Simulation summary

DFT (PBE) gives YLuO3 (space group #155) a lowest q = 0 optical phonon frequency ν_opt (minus sign if imaginary) of 125.2 cm-1.
DFT-LDA gives ordered In0.25Ga0.75Te0.375Se0.625 (space group #156) (at 0.5 GPa) (remark: doubtful: the gap is so narrow that the bands may be inverted) a m_h* (harmonic average over directions) of 0.108 m_e.
DFT (PBEsol) predicts that LiAgCl2 (space group Pmn21) has an average electron effective mass of 0.43 m_e.
PBE+U predicts that Rb2NaCr3F12 (space group #166) has a cell parameter a of 7.473 angstrom and a lattice parameter c of 18.37 angstrom.
DFT (PBEsol) gives Si2CGe (space group #160) (+3% uniaxial strain along [0001]) a cell volume per atom of 14.8 Å3/atom.
HSE06@PBE predicts that orthorhombic magnesium silicon nitride (-3% biaxial strain in the (100) plane, other dimensions held) has a theoretical band-gap energy of 6.07 eV. As measured, unstrained MgSiN2 (wurtzite-type superstructure, orthorhombic, Pna21) has a band gap of 5.6 eV (powder, X-ray absorption and emission spectroscopy).
DFT (PBE) predicts that CdMnSe2 (space group #156) (on the lattice of CdZnSe2) has a total magnetic moment per atom of 1.25 μB/atom.
PET-MAD-S 1.6 (machine-learned potential) predicts that Ga2InN3 (space group #71) has a formation enthalpy of -0.05 eV atom⁻¹.
SevenNet-0 (machine-learned potential) predicts that Au3CuSn4 (space group #51) (remark: without LO-TO splitting) has a highest optical phonon frequency at Γ of 148 cm-1.
DFT (PBEsol) gives PtNiSi2 (space group #31) (-1.2% uniaxial strain along [100]) a cell parameter a of 3.457 angstrom, a b-axis length of 5.362 angstrom, a lattice parameter c of 5.785 angstrom, a density of 9.599 g/cm3, a mean nearest-neighbour distance of 2.343 angstrom and a shortest bond length from Si to its first coordination sphere of 2.341 angstrom.
DFT (PBE) predicts that HfNbTi2O8 (space group #47) has a cell parameter a of 3.075 angstrom, a b-axis length of 6.678 angstrom, a lattice parameter c of 6.778 angstrom, a density of 5.906 g/cm3, a mean nearest-neighbour distance of 2.015 angstrom and a shortest bond length from Hf to its first coordination sphere of 2.052 angstrom.
DFT (PBEsol) predicts that a 2D form of MoReTe4 has a DOS near E_F (about ±0.2 eV) of 0.364 states/eV per atom.
DFT (PBEsol) predicts that La3AgAu2O6 (space group #12) has a cell volume per atom of 18.9 Å3/atom.
DFT (PBE) gives ordered MgS0.5Se0.5 (space group #216) a density of 2.660 g/cm3, a mean nearest-neighbour distance of 2.505 angstrom and a cell parameter a of 11.68 angstrom.
PBE0 gives ScCuOSe (space group #25) (remark: doubtful: the step to a band edge, which was taken from another method's bands, may not hold here) a theoretical band-gap energy of 1.84 eV.
Stillinger-Weber (force field) gives CdS (space group P63mc) (+0.5% biaxial strain in the (10-10) plane) a cell volume per atom of 25.0 Å3/atom. In experiments on unstrained CdS (F-43m), the volume is 24.81 Å³/atom (diffraction).
DFT (PBE) gives HfTiTaN3 (space group #156) (remark: doubtful: it includes the strain energy of another functional's geometry) a formation enthalpy of -1.64 eV atom⁻¹.
r2SCAN meta-GGA gives Zr4WC5 (space group #166) a DOS near E_F (about ±0.2 eV) of 0.208 states/eV per atom.
PET-OMAD-S (machine-learned potential) gives AlVC2 (space group P3m1) (+2% biaxial strain in the (0001) plane) a cell volume per atom of 10.7 Å3/atom.
DFT (PBEsol) gives Cu2CdSnO4 (space group #164) (+0.5% biaxial strain in the (10-10) plane) a lattice parameter c of 11.55 angstrom, a density of 6.032 g/cm3, a mean nearest-neighbour distance of 1.902 angstrom, a shortest bond length from Cd to its first coordination sphere of 2.268 angstrom, a distance from cadmium to the furthest atom in its first coordination sphere of 2.277 angstrom and an ε_zz (z normal to the (10-10) plane) of -0.608 %.
r2SCAN meta-GGA gives ordered Si0.5Ge0.5 (space group #44) (-1.6% uniaxial strain along [100]) a theoretical E_g^dir of 0.565 eV.
r2SCAN meta-GGA predicts that Al3PAs2 (space group #119) has a cell volume per atom of 22.0 Å3/atom.
DFT (PBE) gives WGeSi (space group #107) (+1.5% biaxial strain in the (001) plane) a DOS near E_F (about ±0.2 eV) of 0.150 states/eV per atom, an average electron speed at the Fermi level of 4.688 10⁵ m/s, an E_strain of 8.791 meV atom⁻¹ and an avg. in-plane stress (+ = tension) of 6.329 GPa.
PET-OMat-S (machine-learned potential) predicts that HfNbN2 (space group #174) has a lowest q = 0 optical phonon frequency ν_opt (minus sign if imaginary) of 135.8 cm-1.